Crystal  Symmetry  Case  Functional  Result  expt.
WC-type NbN  -  at 1.5 GPa  PET-OMat-S (machine-learned potential)  V/N 11 Å³ per atom  NbN (P-6m2) at ambient pressure: volume 10.44 Å³/atom (diffraction)
Nb  -  at 5 GPa  DFT-LDA  DOS within ~0.2 eV of EF 1.424 states/eV per atom; average band velocity magnitude at EF 5.918 10⁵ m/s; isotropically averaged Drude plasma energy 9.756 eV; mean ρ0 × λ over crystal directions 3.734 10⁻¹⁶ Ω m²  Nb (Im-3m) at ambient pressure: plasma energy 7.91 eV (from infrared Drude fit, optical), product of resistivity and mean free path 3.72 10⁻¹⁶ Ω m² (the material constant of Mayadas et al.)
titanium tungsten nitride (TiWN)  No. 156  -  GGA-PBEsol  frequency of the lowest Γ-point optical mode (negative values denote imaginary frequencies) 174.8 cm⁻¹  -
B2 PdCu  -  at 10 GPa  MEAM (force field)  V/N 12 Å³ per atom  PdCu (Pm-3m) at ambient pressure: volume 13.34 Å³/atom (diffraction)
rock-salt LaP  No. 225  -  r²SCAN  unit cell dimension a 6.071 angstrom; calculated density 5.042 g/cc; nearest-neighbor distance averaged over all atoms 3.036 angstrom; shortest P–X distance (X in the first shell) 3.036 angstrom; longest P–X distance (X = first-shell neighbor) 3.036 angstrom  a = 6.025 Å (X-ray diffraction), density 5.22 g/cm³
Ru-Al compound Ru₃Al  No. 225  on the lattice of Cu3Al  DFT-LDA  theoretical energy gap 0.0 eV  -
cadmium telluride (CdTe)  -  -  AM05+SOC  theoretical direct gap Eg,dir 0.409 eV  band gap 1.45 eV (bulk)
L12 Pd₃Pt  -  -  PET-OMAD-S (machine-learned potential)  V/N 15 Å³ per atom  -